{"compound": "Hf4ZrN4", "space_group": "I4/m", "method": "DFT-r2SCAN", "volume [Å³/atom]": 13.0}
{"compound": "CoMo2B2", "space_group": "Immm", "method": "DFT-PBEsol", "volume [Å³/atom]": 10.0}
{"compound": "ZnEuSbF", "space_group": "P4/nmm", "method": "DFT-PBEsol", "volume [Å³/atom]": 20.3}
{"compound": "HgWO4 (mercury(II) tungstate)", "space_group": "I4_1/a", "method": "DFT-HSE06", "volume [Å³/atom]": 13.2, "experiment": "HgWO4 (C2/c): volume = 13.47 Å³/atom (295 K, diffraction)"}
{"compound": "Sn3As4", "space_group": "P-43m", "system": "at 3 GPa", "method": "PBEsol+D3", "volume [Å³/atom]": 24.9}
{"compound": "AlGaZn2La", "space_group": "Imm2", "system": "4 GPa", "method": "DFT-r2SCAN", "volume [Å³/atom]": 18.7}
{"compound": "SiO2 (silicon dioxide)", "space_group": "Cc", "method": "PET-MAD-S 1.6 (machine-learned potential)", "volume [Å³/atom]": 15.0, "experiment": "volume = 14.74 Å³/atom (diffraction)"}
{"compound": "Ni2SrO6", "space_group": "P-31m", "method": "DFT-PBEsol", "volume [Å³/atom]": 12.1}
{"compound": "ordered CaCuP0.5As0.5", "space_group": "P-6m2", "method": "DFT-PBEsol", "volume [Å³/atom]": 18.7}
{"compound": "SnNiCuAg", "space_group": "Pmmm", "method": "rVV10", "volume [Å³/atom]": 15.8}
{"compound": "C24H14N2O2Te2", "space_group": "P2_1/c", "method": "HSE06+D3", "volume [Å³/atom]": 11.2}
{"compound": "Mn2WGe", "space_group": "P4/mmm", "system": "+1.5% (001) biaxial strain", "method": "SCAN", "volume [Å³/atom]": 12.6}